First-principles data

orthorhombic strontium peroxide (No. 62) by r²SCAN → slope of ω(P) for the highest-energy phonon 7.4 cm-1/GPa, mode Grüneisen parameter γ of the highest optical phonon 0.59, bulk modulus (K) 70 GPa
anti-K2NiF4-type K₄OBr₂ by r2SCAN+rVV10 → slope of ω(P) for the highest-energy phonon 31.1 cm-1/GPa, mode Grüneisen parameter γ of the highest optical phonon 2.06, lowest Grüneisen parameter among modes from 50 cm-1 upward -0.6, bulk modulus (K) 20 GPa
YMgAg (P-62m) by r²SCAN → slope of ω(P) for the highest-energy phonon 6.8 cm-1/GPa, mode Grüneisen parameter γ of the highest optical phonon 1.65, lowest Grüneisen parameter among modes from 50 cm-1 upward 1.1, bulk modulus (K) 62 GPa
rhombohedral Ba₂Mg(BO₃)₂ (No. 166) by r²SCAN → slope of ω(P) for the highest-energy phonon 5.4 cm-1/GPa, mode Grüneisen parameter γ of the highest optical phonon 0.39, lowest Grüneisen parameter among modes from 50 cm-1 upward -0.1, bulk modulus (K) 89 GPa
orthorhombic cobalt sulfate (No. 62) by r2SCAN+U → slope of ω(P) for the highest-energy phonon 6.1 cm-1/GPa, mode Grüneisen parameter γ of the highest optical phonon 0.41, lowest Grüneisen parameter among modes from 50 cm-1 upward -0.9, bulk modulus (K) 81 GPa
SnTe (Pnma) by r2SCAN+rVV10 → slope of ω(P) for the highest-energy phonon -0.2 cm-1/GPa, mode Grüneisen parameter γ of the highest optical phonon 0.00, lowest Grüneisen parameter among modes from 50 cm-1 upward -1.8, bulk modulus (K) 24 GPa [experiment: SnTe (rock-salt, Fm-3m): bulk modulus 42 GPa]
BaAgSb (P63/mmc) by r2SCAN+rVV10 → slope of ω(P) for the highest-energy phonon 5.9 cm-1/GPa, mode Grüneisen parameter γ of the highest optical phonon 1.70, lowest Grüneisen parameter among modes from 50 cm-1 upward -0.8, bulk modulus (K) 44 GPa
hexagonal HfMoP (No. 189) by r²SCAN → slope of ω(P) for the highest-energy phonon 3.4 cm-1/GPa, mode Grüneisen parameter γ of the highest optical phonon 1.80, lowest Grüneisen parameter among modes from 50 cm-1 upward 1.26, bulk modulus (K) 215 GPa
tetragonal YFe₂Ge₂ (No. 139) by r²SCAN → slope of ω(P) for the highest-energy phonon 3.6 cm-1/GPa, mode Grüneisen parameter γ of the highest optical phonon 1.59, lowest Grüneisen parameter among modes from 50 cm-1 upward 1.59, bulk modulus (K) 112 GPa
monoclinic La₂ZnIrO₆ (No. 14) by r²SCAN → slope of ω(P) for the highest-energy phonon 6.0 cm-1/GPa, mode Grüneisen parameter γ of the highest optical phonon 1.50, lowest Grüneisen parameter among modes from 50 cm-1 upward -0.59, bulk modulus (K) 167 GPa
SrMg5Sb4 (P-3m1) by r2SCAN+rVV10 → slope of ω(P) for the highest-energy phonon 5.4 cm-1/GPa, mode Grüneisen parameter γ of the highest optical phonon 0.95, lowest Grüneisen parameter among modes from 50 cm-1 upward 0.93, bulk modulus (K) 45 GPa
hexagonal La₂Zn₆Ge₃ (No. 189) by r²SCAN → slope of ω(P) for the highest-energy phonon 4.2 cm-1/GPa, mode Grüneisen parameter γ of the highest optical phonon 1.44, lowest Grüneisen parameter among modes from 50 cm-1 upward 1.4, bulk modulus (K) 82 GPa
monoclinic rhodium diarsenide (No. 14) by r²SCAN → slope of ω(P) for the highest-energy phonon 3.0 cm-1/GPa, mode Grüneisen parameter γ of the highest optical phonon 1.47, lowest Grüneisen parameter among modes from 50 cm-1 upward 0.4, bulk modulus (K) 146 GPa
monoclinic triiron tetraselenide by r2SCAN+rVV10 → slope of ω(P) for the highest-energy phonon 1.1 cm-1/GPa, mode Grüneisen parameter γ of the highest optical phonon 0.28, lowest Grüneisen parameter among modes from 50 cm-1 upward -0.1, bulk modulus (K) 59 GPa
tetragonal strontium orthostannate (No. 138) by r²SCAN → slope of ω(P) for the highest-energy phonon 11.0 cm-1/GPa, mode Grüneisen parameter γ of the highest optical phonon 1.77, lowest Grüneisen parameter among modes from 50 cm-1 upward -0.7, bulk modulus (K) 122 GPa [experiment: Sr2SnO4 (I4/mmm): bulk modulus 122 GPa (powder, synchrotron XRD in a diamond anvil cell)]
B20 PdAl by r²SCAN → slope of ω(P) for the highest-energy phonon 3.8 cm-1/GPa, mode Grüneisen parameter γ of the highest optical phonon 1.87, lowest Grüneisen parameter among modes from 50 cm-1 upward 1.4, bulk modulus (K) 166 GPa
tetragonal pentaniobium trisilicide (No. 140) by r²SCAN → slope of ω(P) for the highest-energy phonon 3.3 cm-1/GPa, mode Grüneisen parameter γ of the highest optical phonon 1.41, lowest Grüneisen parameter among modes from 50 cm-1 upward 1.01, bulk modulus (K) 204 GPa
tetragonal CuHg₂GaTe₄ (No. 121) by r2SCAN+rVV10 → slope of ω(P) for the highest-energy phonon 6.7 cm-1/GPa, mode Grüneisen parameter γ of the highest optical phonon 1.71, lowest Grüneisen parameter among modes from 50 cm-1 upward -0.6, bulk modulus (K) 49 GPa
hexagonal FeCoAs (No. 189) by r²SCAN (remark: In frozen waves, with the same functional and other k-points, the mode nearest to the one at 20 cm⁻¹ lies at 40, so that frequency is doubtful) → slope of ω(P) for the highest-energy phonon 3.6 cm-1/GPa, mode Grüneisen parameter γ of the highest optical phonon 1.91, lowest Grüneisen parameter among modes from 50 cm-1 upward 1.1, bulk modulus (K) 160 GPa
monoclinic double perovskite Sr₂CaMoO₆ by r²SCAN → slope of ω(P) for the highest-energy phonon 5.9 cm-1/GPa, mode Grüneisen parameter γ of the highest optical phonon 0.94, lowest Grüneisen parameter among modes from 50 cm-1 upward 0.39, bulk modulus (K) 126 GPa
B19 MoIr (Pmma) by r²SCAN → slope of ω(P) for the highest-energy phonon 1.7 cm-1/GPa, mode Grüneisen parameter γ of the highest optical phonon 2.47, lowest Grüneisen parameter among modes from 50 cm-1 upward 1.8, bulk modulus (K) 331 GPa
scheelite-type lutetium orthovanadate by r²SCAN → slope of ω(P) for the highest-energy phonon 3.3 cm-1/GPa, mode Grüneisen parameter γ of the highest optical phonon 0.64, lowest Grüneisen parameter among modes from 50 cm-1 upward -0.42, bulk modulus (K) 165 GPa [experiment: LuVO4 (I41/amd): bulk modulus 147 GPa (powder, high-pressure X-ray diffraction in methanol-ethanol)]
cubic Li₂RhIn (No. 216) by r²SCAN → slope of ω(P) for the highest-energy phonon 6.0 cm-1/GPa, mode Grüneisen parameter γ of the highest optical phonon 1.22, lowest Grüneisen parameter among modes from 50 cm-1 upward 1.22, bulk modulus (K) 78 GPa
Fe5Ni4 (I4/mmm) by r²SCAN → slope of ω(P) for the highest-energy phonon 2.9 cm-1/GPa, mode Grüneisen parameter γ of the highest optical phonon 1.87, lowest Grüneisen parameter among modes from 50 cm-1 upward 1.23, bulk modulus (K) 186 GPa
orthorhombic YRhGa (No. 62) by r²SCAN → slope of ω(P) for the highest-energy phonon 3.1 cm-1/GPa, mode Grüneisen parameter γ of the highest optical phonon 1.82, lowest Grüneisen parameter among modes from 50 cm-1 upward 0.6, bulk modulus (K) 117 GPa
tetragonal ordered Mg₀.₂₅Hg₀.₇₅Te (No. 121) by r2SCAN+rVV10 → slope of ω(P) for the highest-energy phonon 10.9 cm-1/GPa, mode Grüneisen parameter γ of the highest optical phonon 1.81, lowest Grüneisen parameter among modes from 50 cm-1 upward 1.5, bulk modulus (K) 42 GPa
YAuGe (P63mc) by r²SCAN → slope of ω(P) for the highest-energy phonon 3.5 cm-1/GPa, mode Grüneisen parameter γ of the highest optical phonon 1.65, lowest Grüneisen parameter among modes from 50 cm-1 upward 1.65, bulk modulus (K) 95 GPa
monoclinic BaAl₄O₇ (No. 15) by r²SCAN → slope of ω(P) for the highest-energy phonon 6.2 cm-1/GPa, mode Grüneisen parameter γ of the highest optical phonon 0.69, lowest Grüneisen parameter among modes from 50 cm-1 upward -1.5, bulk modulus (K) 107 GPa
C16 Zr₂Fe by r²SCAN → slope of ω(P) for the highest-energy phonon 2.7 cm-1/GPa, mode Grüneisen parameter γ of the highest optical phonon 1.32, lowest Grüneisen parameter among modes from 50 cm-1 upward 0.4, bulk modulus (K) 101 GPa
Sr₂MgGe₂O₇ melilite by r²SCAN → slope of ω(P) for the highest-energy phonon 8.6 cm-1/GPa, mode Grüneisen parameter γ of the highest optical phonon 0.84, lowest Grüneisen parameter among modes from 50 cm-1 upward 0.2, bulk modulus (K) 84 GPa
rhombohedral Ca₂Zr₇O₁₆ (No. 148) by r²SCAN → slope of ω(P) for the highest-energy phonon 4.7 cm-1/GPa, mode Grüneisen parameter γ of the highest optical phonon 1.10, lowest Grüneisen parameter among modes from 50 cm-1 upward 0.89, bulk modulus (K) 185 GPa
γ-silicon nitride by r²SCAN → slope of ω(P) for the highest-energy phonon 4.2 cm-1/GPa, mode Grüneisen parameter γ of the highest optical phonon 1.37, lowest Grüneisen parameter among modes from 50 cm-1 upward 0.66, bulk modulus (K) 322 GPa [experiment: bulk modulus 308 GPa (cubic spinel (gamma), powder, quoted from earlier experiment)]